compound; symmetry; system; functional; remark; result; experiment
Li2TaNbO6; C2; -1% biaxial strain in the (100) plane; PBEsol; -; mean atomic volume 12 Å^3/atom; -
WCrO4; P-421m; -; PBEsol; -; "cell parameter a 4.688 Å; c 5.537 Å; D_calc 8.184 g/cm^3; mean NN distance 1.916 Å; minimum distance from O to its nearest neighbors 1.880 Å; longest center-to-vertex distance in the O coordination polyhedron 2.037 Å"; -
ZnPbSe2; P3m1; -; GLLB-SC; -; reciprocal of the direction-averaged inverse hole effective mass 0.494 m₀; -
MoZrN2; R-3m; under biaxial strain of +0.75% in the (0001) plane; WC; -; calculated electronic band gap 0.0 eV; -
Pb2KBr5; I4/mcm; -; r²SCAN; -; mean atomic volume 32 Å^3/atom; -
Ga5InN6; Cm; +2% axial strain in the [001] direction; LDA; -; m_e* 0.15 m₀; -
Zn4CdTe5; I-4m2; -; PET-OMAD-S (machine-learned potential); -; ΔE_f -0.4 eV/atom; -
MnRhAg2; Fm-3m; at 3 GPa; LDA; -; magnetic moment 1.1 μB per atom; -
ZnPb2SeTe2; I4mm; in the unit cell of Pb2CdSeTe2; r²SCAN; -; calculated electronic band gap 0.0 eV; -
Ti3VSi2Ge2; Pm; under biaxial strain of -2.4% in the (010) plane; vdW-DF-cx; -; mean atomic volume 15 Å^3/atom; -
Sn2Ni3Mn3; Pm; -2.4% axial strain in the [100] direction; PBE; -; "longest center-to-vertex distance in the Mn coordination polyhedron 2.971 Å; mean lateral strain ε_lat 0.702 %"; -
cubic rubidium zinc fluoride; -; -; SevenNet-l3i5 (machine-learned potential); -; mean atomic volume 15 Å^3/atom; RbZnF3 (P63/mmc): volume = 14.50 Å³/atom (diffraction)
Cd3SeTe2; P3m1; under uniaxial strain of +1% in the [1-100] direction, other dimensions fixed; PBE; doubtful: the gap is so narrow that the bands may be inverted; m_e* 0.04 m₀; -
Be2Zn2S3Se; P3m1; -; PET-OMat-S (machine-learned potential); -; mean atomic volume 18 Å^3/atom; -
TiGeCSi; P3m1; -; PBEsol; -; mean atomic volume 16 Å^3/atom; -
NbCo3Li2O8; R-3m; -1% axial strain in the [1-100] direction; PBE; -; "strain energy E_s 0.624 meV per atom; uniaxial tensile stress (negative in compression) -1.788 GPa"; -
hafnium titanate (HfTiO4); Pmmn; pressure: 4 GPa; PBEsol; doubtful; reciprocal of the direction-averaged inverse hole effective mass 1.081 m₀; -
PdNi3; P-6m2; -; EAM (force field); -; B_0 141 GPa; -
SnTiSr2O6; P4/mmm; -; rSCAN; doubtful: it includes the strain energy of another functional's geometry; ΔE_f -3.0 eV/atom; -
SiGe; P3m1; at 4 GPa; PET-MAD-S 1.6 (machine-learned potential); -; mean atomic volume 20 Å^3/atom; -
ZnNdSbO; P4/nmm; under biaxial strain of -0.75% in the (001) plane; LDA; -; "average DOS within approximately ±0.2 eV of the Fermi level 2.664 states/eV per atom; spin polarisation in the vicinity of the Fermi level 95.59 %; maximum site-projected spin moment 2.953 μB; strain energy E_s 1.123 meV per atom; avg. in-plane stress (+ = tension) -1.032 GPa"; -
ScYN2; P-3m1; -; r²SCAN; -; mean atomic volume 13 Å^3/atom; -
TiHfCl8; P2; +3% axial strain in the [001] direction; HSE06; -; calculated direct band gap 3.693 eV; -
Ti2SiGe; Pmmm; -; PBE; -; "cell parameter a 3.666 Å; b-axis lattice constant 3.792 Å; c 4.441 Å; D_calc 5.284 g/cm^3; mean NN distance 2.637 Å"; -
TlLa3; Pm-3m; under biaxial strain of +0.5% in the (001) plane; PBEsol; -; "D_calc 8.371 g/cm^3; mean NN distance 3.512 Å; minimum distance from La to its nearest neighbors 3.512 Å; longest center-to-vertex distance in the La coordination polyhedron 3.531 Å; strain perpendicular to the (001) plane -0.589 %"; -
In3Al3Sc2O12; R3; -; RPBE; -; m_e* 0.35 m₀; -
ZrSc2SrO6; R32; -; PBEsol; -; ΔE_f -3.3 eV/atom; -
lead iron tantalate (Pb2FeTaO6); P4/mmm; under biaxial strain of +2.4% in the (001) plane; PBEsol; not the ground state; magnetic moment 0.3 μB per atom; -
AlCd3Ni3As; Pmm2; pressure: 5 GPa; PBEsol; -; "longest center-to-vertex distance in the Ni coordination polyhedron 2.945 Å; relative volume variation -4.013 %"; -
HfGa2SrO6; Imm2; -; HSE06@PBE; -; calculated electronic band gap 4.7 eV; -
Al2AsSb; P4/mmm; -; PET-MAD-S 1.6 (machine-learned potential); -; softest optical mode frequency at q = 0 (negative if unstable) -88.20 cm-1; -
CrB-type CaSi; Cmcm; -; revPBE+D3(BJ); -; average DOS within approximately ±0.2 eV of the Fermi level 0.440 states/eV per atom; -